Simulation summary

Calculations on PbGeTi₂O₆ (P4/mmm) (in the unit cell of PbGeHf₂O₆) with PBE+U yield a CBM effective mass of 0.31 m_0.

With PBEsol, we obtain for B2 MgAu (Pm-3m) (remark: without LO-TO splitting) an ω_max(Γ) of 205 1/cm.

Calculations on MgReSbBi (I4/mmm) (at 1 GPa) with optB88-vdW yield a calculated band gap of 0.00 eV.

Calculations on GaSc₃C (Pm3̄m) (in the unit cell of Sc₃SnC) with PBEsol yield a bulk modulus of 96 GPa.

Experimentally, unstrained Ga2PAs (alloy, F-43m) has a band gap of 2.0 eV (300 K). With HSE06@PBE, we obtain for Ga₂PAs (P3m1) (+1.6% axial strain along [0001] at fixed cross-section) a calculated band gap of 1.61 eV.

Calculations on PtSi (P63mc) with PBE (remark: doubtful: it includes the strain energy of another functional's geometry) yield a total-energy difference E − E_Pnma of 273.6 meV/atom.

Calculations on BiSb₃Te₆ (R3m) with PET-OMat-S+D3(BJ) (machine-learned potential) yield a mean atomic volume of 32.4 Å3/atom.

Calculations on GaInAl₂O₆ (R3) with GLLB-SC yield a hole effective mass (harmonic mean over directions) of 2.112 m_0.

With r2SCAN, we obtain for Pd₃Ti₃GeSi₂ (P6̄2m) (under biaxial strain of -2.4% in the (0001) plane) a mean atomic volume of 14.8 Å3/atom.

Calculations on AlGa₂PAs₂ (Pm) with GW (G₀W₀@PBEsol) yield a calculated band gap of 1.81 eV.

With r2SCAN, we obtain for NbHf₃O₈ (P4̄m2) a ΔHf of -3.55 eV per atom.

Calculations on Ti₂CN (P4/mmm) (8 GPa) with SevenNet-0 (machine-learned potential) yield a mean atomic volume of 9.6 Å3/atom.

In the lab, Rh (Fm-3m) shows a volume of 13.75 Å³/atom (diffraction). Calculations on Rh with PBEsol yield a mean atomic volume of 13.5 Å3/atom.

Calculations on Bi₂Sb₂Se₃Te₃ (R3m) (under biaxial strain of -2% in the (0001) plane) with PBE+D4 yield a mean atomic volume of 29.6 Å3/atom.

Calculations on Al₂Mg₃N₄ (C2/c) with PET-MAD-S 1.6 (machine-learned potential) yield a mean atomic volume of 10.9 Å3/atom.

Calculations on Hf₂CaSrO₆ (I4̄2m) (under biaxial strain of -2.4% in the (001) plane) with PBE yield a calculated smallest direct gap of 4.240 eV.

In the lab, MnN (theta-MnN, tetragonally distorted NaCl type, I4/mmm) shows an ordered moment of 3.3 μB (for Mn, 300 K, neutron powder diffraction). Calculations on MnN (Fm3̄m) with PBE (remark: not the ground state) yield a near-Fermi-level density of states (DOS, window half-width ≈ 0.2 eV) of 0.658 states/eV per atom, an average band velocity magnitude at EF of 4.985 10⁵ m/s, a spin polarization P close to the Fermi level of -2.97 %, a largest local magnetic moment (spin contribution) of 2.770 μ_B and an energy difference ΔE with respect to the wurtzite phase of -0.66 meV/atom.

Calculations on Hg₃BeO₄ (I4̄2m) with PBEsol yield a crystal density of 10.03 g/cc, an average distance from each atom to its closest neighbor of 1.883 angstrom, a lattice parameter along the a axis of 4.843 angstrom, a unit cell dimension c of 9.528 angstrom and an average distance from the Hg site to its 4 nearest neighbors of 2.267 angstrom.

Calculations on AlGa₄P₄As (Imm2) (under biaxial strain of -0.8% in the (001) plane) with PET-OMat-S (machine-learned potential) yield an energy relative to the unstrained structure of 1.094 meV/atom and an average in-plane stress (σxx + σyy)/2 (tensile > 0) of -1.023 GPa.

Calculations on Ag2FI (R-3m) with PBE yield a crystal density of 7.242 g/cc, an average distance from each atom to its closest neighbor of 2.729 angstrom, a lattice parameter along the a axis of 4.313 angstrom, a unit cell dimension c of 15.44 angstrom and an average distance from the I site to its 6 nearest neighbors of 3.037 angstrom.

Calculations on Ga₂Rh₂Gd₃ (Pbcm) with PBE+U yield a lattice parameter along the a axis of 5.634 angstrom, a b-axis lattice constant of 7.888 angstrom and a unit cell dimension c of 13.75 angstrom.

With r2SCAN, we obtain for VTiC₂ (R3̄m) (remark: doubtful: it includes the strain energy of another functional's geometry) a ΔHf of -0.83 eV per atom.

Calculations on a sheet of Pt3TeS2Se3 (-1% biaxial strain in its plane) with LDA yield a calculated smallest direct gap of 1.372 eV.

Calculations on TaBiO₂Se₂ (Cmmm) with optB88-vdW yield a near-Fermi-level density of states (DOS, window half-width ≈ 0.2 eV) of 0.390 states/eV per atom.

Calculations on W3MoO12 (P4/mmm) with PET-MAD-S 1.6 (machine-learned potential) yield a G_VRH of 116.7 GPa, a Hill Young's modulus EH of 297.1 GPa, an elastic tensor component C11 of 566.5 GPa, an elastic tensor component C12 of 44.07 GPa, an elastic tensor component C13 of 44.84 GPa and an elastic tensor component C33 of 564.9 GPa.

With r2SCAN, we obtain for Ga₂TeS (R3̄m) (under biaxial strain of +0.5% in the (101̄0) plane) a lattice parameter along the a axis of 3.931 angstrom, a unit cell dimension c of 19.23 angstrom, a crystal density of 5.762 g/cc, an average distance from each atom to its closest neighbor of 2.726 angstrom, a distance from sulfur to the closest atom in its first coordination shell of 2.677 angstrom and a largest S–ligand distance in the first coordination shell of 2.703 angstrom.

Calculations on CsCl-type RhIn with AM05 yield a calculated band gap of 0.00 eV.

With r2SCAN, we obtain for InScN₂ (P4/mmm) a CBM effective mass of 0.13 m_0.

With PBE, we obtain for CuGe₃Se₃Te (P4/mmm) (remark: doubtful: it includes the strain energy of another functional's geometry) a ΔHf of -0.08 eV per atom.

With PET-OMAD-S (machine-learned potential), we obtain for PbSi₂C₂Sn (Imm2) a ΔHf of 0.31 eV per atom.

With PET-OMAD-S+D3(BJ) (machine-learned potential), we obtain for Cd2Hg2STe3 (Pm) (-2.4% biaxial strain in the (100) plane) a mean atomic volume of 30.3 Å3/atom.

With PBE, we obtain for GaInScN₃ (P3m1) (uniaxially strained by +0.75% along [11̄00]) an energy relative to the unstrained structure of 0.374 meV/atom and a σ (uniaxial, tension positive) of 1.231 GPa.